Simulation summary

Formula, Symmetry, System, Functional, Calculated band gap [eV], experiment
lithium niobium oxide (Li5Nb6O18), "P1, #1", -, HSE06, 2.31, -
lithium iron nickel phosphide (LiFe3Ni3P4), "P-6m2, #187", -, r2SCAN, 0.00, -
TiMo6N2S6, "R-3, #148", -, r2SCAN, 0.00, -
ZnAl4As4Se, R3m, -, HSE06, 2.12, -
MgSbTe, "P3m1, #156", -, r2SCAN+rVV10, 0.00, -
calcium silver copper chloride (CaAgCuCl4), "Pnma, #62", -, r2SCAN, 2.32, -
MgSc2WTe6, P21/m, -, r2SCAN+rVV10, 0.00, -
calcium silver hafnium oxide (CaAg2HfO4), "Pbcn, #60", -, r2SCAN, 2.53, -
scandium titanium manganese phosphide (Sc3TiMnP5), "P-6m2, #187", -, r2SCAN+rVV10, 0.00, -
lithium lanthanum arsenide (Li6LaAs3), "R3m, #160", -, r2SCANh, 1.81, -
tetragonal WSi2, "I4/mmm, #139", -, HSE06, 0.00, "WSi2 (hexagonal, P6222): band gap 0.4 eV (film, from temperature dependence of resistivity, resistivity versus temperature)"
lithium beryllium phosphide (LiBe4P3), "Cmcm, #63", -, HSE06, 1.43, -
Mo-Mn compound MoMn, "Cmme, #67", -, r2SCAN, 0.00, -
Rb2K2ZrPo4, "P-42c, #112", -, r2SCAN, 2.38, -
magnesium technetium oxide (MgTcO3), "R3c, #161", -, HSE06, 2.82, -
thorium hafnium oxide (Th2HfO6), "P21/c, #14", -, HSE06, 6.12, -
NaAgSiF6, "P-31c, #163", -, r2SCAN, 3.68, -
Ag-Ga-Sn compound AgGaSn7, "P-43m, #215", -, r2SCAN+rVV10, 0.00, -
Hg2ZnTe3, Cc, -, HSE06, 0.66, -
Sc2Si2N4Se, "R-3, #148", -, r2SCAN+rVV10, 2.16, -
Sr4Y2(Se2)(P2Se6)Se4, "P-1, #2", -, r2SCAN, 1.62, -
Sn3Te2S10, "P-1, #2", -, r2SCAN+rVV10, 1.19, -
orthorhombic FeGaO3, -, -, HSE06, 3.68, band gap 2.3 eV (approximate value)
BaCl2, R-3m, -, DD-RSH-CAM with spin-orbit coupling, 8.67, -
CoRhGe, Pnma, no spin, r2SCAN, 0.00, -
Ba2CuSe3, Amm2, -, r2SCAN, 0.29, -
ordered Ag3AuTe1.5S0.5, "R32, #155", -, HSE06, 0.75, -
S, "P4/n, #85", -, DD-RSH-CAM, 4.33, S (Fddd): band gap 2.65 eV (direct)
pyrite-type NiS2, "Pa-3, #205", -, HSE06, 2.25, band gap 0.3 eV (pyrite)
sodium scandium telluride (NaScTe2), "R-3m, #166", -, HSE06, 1.46, "band gap 1.2 eV (powder, optical absorption)"
CaAl2TaS6, P-1, -, r2SCAN, 0.57, -
NaAlVO4F, "C2/c, #15", -, HSE06, 4.81, -